Calculated properties

Cu3AsSe4 (space group I-42m), +1.5% biaxial strain in the (110) plane
functional: r²SCAN
density of states within about 0.2 eV of the Fermi level: 0.290 states/eV per atom
energy relative to the unstrained cell: 3.209 meV/atom
mean in-plane stress, positive in tension: 1.633 GPa

distorted-rutile niobium dioxide (space group I41/a, No. 88), -0.5% biaxial strain in the (001) plane
functional: r²SCAN
lowest optical phonon at the zone centre (negative if imaginary): 71.04 cm⁻¹

UCo2Ge2 (space group I4/mmm)
functional: GGA-PBEsol
remark: doubtful
density of states within about 0.2 eV of the Fermi level: 1.789 states/eV per atom
largest spin moment on one atom: 1.520 μB

intermetallic Ba4AgAu2Bi (space group R-3m, No. 166), on the lattice of Ca4AgAu2Bi
functional: HSE
calculated band gap: 0.0 eV

hexachlorobenzene (space group P21/c, No. 14), +1% biaxial strain in the (100) plane, other dimensions held
functional: HSE06+D3
remark: doubtful
electron effective mass: 3.88 m_e

Mg7S2Se2Te3 (space group R3m, No. 160), -1.5% biaxial strain in the (11-20) plane
functional: GGA-PBEsol
calculated smallest direct gap: 1.350 eV

potassium uranium copper sulfide KUCuS3 (space group Cmcm, No. 63), +0.5% uniaxial strain along [001]
functional: CHGNet 0.3.0 (machine-learned potential)
volume: 24 Å³/atom
measured: unstrained KUCuS3 (Cmcm): volume = 23.66 Å³/atom (293 K, diffraction)

barium strontium hafnium oxide BaSrHf2O6 (space group P4/mmm, No. 123)
functional: HSE
calculated smallest direct gap: 5.532 eV

intermetallic ZrPt2 (space group Immm, No. 71)
functional: r²SCAN+rVV10
volume: 17 Å³/atom

K2NaLiPbO4 (space group Cm)
functional: GGA-PBEsol
remark: doubtful
hole mass (harmonic mean over directions): 3.478 m_e

intermetallic Ni3Pt4Cu (space group P4/mmm, No. 123), at 10 GPa
functional: DFT-LDA
magnetic moment: 0.3 μB/atom

C2H8NO2P (space group P21/c, No. 14)
functional: rVV10
electron effective mass: 0.83 m_e

CoPtSi2 (space group Pmc21)
functional: SevenNet-l3i5 (machine-learned potential)
remark: without LO-TO splitting
highest zone-center phonon: 374 cm-1

hafnium tin zinc nitride HfSnZnN (space group Cmcm, No. 63)
functional: rVV10
volume: 19 Å³/atom

Li4CoSn2S7 (space group C2)
functional: MACE-MPA-0 (machine-learned potential)
shear modulus (Hill average): 16.95 GPa
Young's modulus (Hill average): 43.53 GPa
Poisson's ratio (Hill average): 0.284
longitudinal speed of sound in a polycrystal: 4.336 km/s
transverse speed of sound in a polycrystal: 2.382 km/s
elastic Debye temperature: 283.1 K

intermetallic Zr3Ru2Pt (space group P4/mmm, No. 123), +2% biaxial strain in the (001) plane
functional: r²SCAN-L
density of states within about 0.2 eV of the Fermi level: 0.807 states/eV per atom
energy relative to the unstrained cell: 8.647 meV/atom
mean in-plane stress, positive in tension: 3.395 GPa

diiron silicide (space group P-3m1, No. 164), +0.8% uniaxial strain along [0001]
functional: PBEsol+DMFT
largest lasting moment of a d shell in the paramagnet: 2.302 μB
largest instantaneous moment of a d shell: 2.573 μB

HfTiGe2O8 (space group Imm2), +1.5% biaxial strain in the (001) plane, other dimensions held
functional: r²SCAN
calculated band gap: 2.0 eV

intermetallic La2Rh4FeBi3 (space group P-4m2, No. 115)
functional: GGA-PBEsol
remark: not the ground state
elastic constant C13: 109.5 GPa
elastic constant C33: 166.9 GPa
elastic constant C44: 34.47 GPa
largest spin moment on one atom: 2.914 μB
Poisson's ratio (Hill average): 0.378
longitudinal speed of sound in a polycrystal: 3.886 km/s

CsNa2PSe4 (space group I-42m, No. 121)
functional: GGA-PBEsol
formation energy: -0.8 eV/atom

CMo10Si6 (space group P-31m, No. 162)
functional: PET-OMat-S (machine-learned potential)
bulk modulus: 232 GPa

C4H6N2O4 (space group P-1, No. 2), at 1 GPa
functional: LC-ωPBE
calculated smallest direct gap: 10.54 eV

intermetallic Pd8AgAu (space group P2/m, No. 10), on the lattice of Cu8AgAu
functional: GGA-PBEsol
elastic Debye temperature: 369.6 K

GeSb (space group R3m)
functional: r²SCAN+rVV10
elastic constant C33: 24.94 GPa
elastic constant C44: 13.92 GPa
Poisson's ratio (Hill average): 0.226

C5H5FIN (space group P21/m, No. 11)
functional: HISS+SOC
calculated band gap: 3.2 eV

AlGaN5ScY2 (space group Cm, No. 8)
functional: SOGGA
calculated band gap: 2.0 eV

potassium magnesium bismuth chloride KMgBiCl6 (space group P312, No. 149), at 3 GPa
functional: r²SCAN
calculated band gap: 4.4 eV

V3NbMn2 (space group P4/mmm)
functional: SevenNet-l3i5 (machine-learned potential)
shear modulus (Hill average): 49.45 GPa
Young's modulus (Hill average): 136.5 GPa
elastic constant C11: 286.8 GPa
elastic constant C12: 176.8 GPa
elastic constant C13: 164.0 GPa
elastic constant C33: 191.0 GPa

B2CNi2U (space group I4/mmm, No. 139)
functional: r²SCAN
density of states within about 0.4 eV of the Fermi level: 0.797 states/eV per atom
largest spin moment on one atom: 1.960 μB

Ag2CaGeO4 (space group I222, No. 23)
functional: SevenNet-0 (machine-learned potential)
lowest optical phonon at the zone centre (negative if imaginary): 50.07 cm⁻¹

Nb6CuAsP (space group P-6)
functional: PBEsol+DMFT
largest lasting moment of a d shell in the paramagnet: 0.135 μB
largest instantaneous moment of a d shell: 1.747 μB
mass enhancement of the quasiparticles: 1.114

BGa2InP4 (space group R3m, No. 160)
functional: GFN1-xTB (tight binding)
volume: 21 Å³/atom